At the r2SCAN level, BaSrMo2O6 (space group P4/mmm) shows a density of 6.55 g/cm³, an energy above the convex hull of competing phases of -1 meV atom⁻¹, an E_coh of 5.85 eV atom⁻¹ and a DOS at E_F of 0.29 per eV per atom.
According to r2SCAN+DMFT at 600 K with a fixed double counting, paramagnetic, with an assumed rate for phonons, Fe2MnGe3 (space group Cmmm, No. 65) has an electrical resistivity ρ of the paramagnetic phase at 600 K from DMFT of 120 μΩ-cm and a paramagnetic-state thermoelectric power at 600 K from dynamical mean-field theory of -4 μV/K.
At the MPB, on r2SCAN with the gap of HSE06 level, Mg4Bi2O9 (space group P-3c1, No. 165) shows a shortest anomalous-dispersion wavelength λ_min of a waveguide of 875 nm.
At the r2SCAN level, Sn2GaTa5 (space group I4/mcm, No. 140) shows a ratio of the two largest principal plasma energies (smaller/larger) of 0.64, a flat-surface solar absorptance of 45 %, a light transmittance τ_v of a layer of thickness 200 nm under daylight illumination of 0.00 %, a quasi-static Q_LSPR (−ε_1/ε_2) at 555 nm of 0.00, a reflectance at 555 nm of 51 % and a ΔR between polarizations at 555 nm of 2 points.
According to Boltzmann equation in r2SCAN, Ca2VN3 (space group C2/c) has a wave-like tunneling fraction of the lattice thermal conductivity at room temperature from the Boltzmann transport equation with r2SCAN of 17.51 %, a max/min LTC anisotropy at room temperature (DFT-r2SCAN + BTE) of 1.08, a smallest principal value of the lattice thermal conductivity tensor at room temperature from the Boltzmann transport equation with r²SCAN of 3.24 W/(m K), a r2SCAN Boltzmann-equation mean phonon linewidth relative to frequency at room temperature of 2.31 % and a r2SCAN direction-averaged lattice thermal conductivity κ_L at room temperature of 3.34 W/(m K).
According to r2SCAN, Y2SiSe (space group Cmcm) has a r2SCAN resistivity of a square wire of width 8 nm at room temperature, including any spin-orbit correction of 43.9 μΩ-cm, a τ_Drude (300 K, r2SCAN, SOC-corrected where applicable) of 13.8 fs, a Ziman resistivity ρ_e-ph at T = 77 K (r²SCAN plus SOC correction, if any) of 5.62 μΩ-cm, an intraband plasma energy at the r2SCAN level of 3.04 eV, a temperature coefficient of the phonon-limited resistivity at room temperature (r2SCAN, with any spin-orbit correction) of 0.367 % per K and a maximum-to-minimum directional resistivity ratio from r2SCAN with any spin-orbit coupling correction of 2.09.
According to r2SCAN, Zr4MgO9 (space group C2/m, No. 12) has a cutoff MFP giving half of the total lattice thermal conductivity at room temperature by the BTE with the r2SCAN meta-GGA of 23.3 nm, an average lattice thermal conductivity κ_L at room temperature without isotope scattering (Boltzmann transport equation, r2SCAN) of 6.58 W/(m K) and a four-phonon contribution to the total scattering rate of heat-carrying phonons at room temperature (BTE, r2SCAN) of 4.4 %.
According to PBEsol, harmonic, Ru3Y2Ge5 (space group Ibam, No. 72) (element: Y) has an Y RMS thermal displacement per Cartesian direction at 298 K from PBEsol of 0.079 Å.
At the r2SCAN level, Ag2Sc (space group I4/mmm, No. 139) shows a bulk elastic modulus of 99 GPa.
At the PBEsol level, the GaTaRh2 (111) surface (space group Fm-3m, No. 225) shows a vacuum work function of 5.0 eV.
According to r2SCAN, a (20-1) slab of Ho2O2(SO4) (holmium oxysulfate) (space group C2/c, No. 15) has a surface energy per unit area of 0.8 J/m2.
At the r2SCAN level, Sn2Pd2Mg (space group Pmmn, No. 59) shows a shear modulus of elasticity of 37 GPa and a Young's modulus E of 98 GPa.
At the LDA level, the (150) surface of Sr2SnBi2 (space group Cmc21) shows a surface energy per unit area of 0.5 J/m2.
At the GW (G0W0@r2SCAN) level, shortite Na2Ca2C3O9 (start: r²SCAN) shows a theoretical bandgap of 8.2 eV. Experimentally, it has an optical gap of 6.05 eV (powder, UV cutoff edge in diffuse reflectance).
At the r2SCAN+rVV10 level, Ga2MgH2F6 (space group P-3m1, No. 164) shows a density of 3.01 g/cm³, an energy above the convex hull of competing phases of 82 meV atom⁻¹ and an E_coh of 4.01 eV atom⁻¹.
According to r2SCAN, TiCrTe4 (space group C2/m, No. 12) has a ratio of the two largest principal plasma energies (smaller/larger) of 0.86, a flat-surface solar absorptance of 57 %, a light transmittance τ_v of a layer of thickness 10 nm under daylight illumination of 41 %, a quasi-static Q_LSPR (−ε_1/ε_2) at 633 nm of 0.00, a reflectance at 633 nm of 42 % and a ΔR between polarizations at 633 nm of 14 points.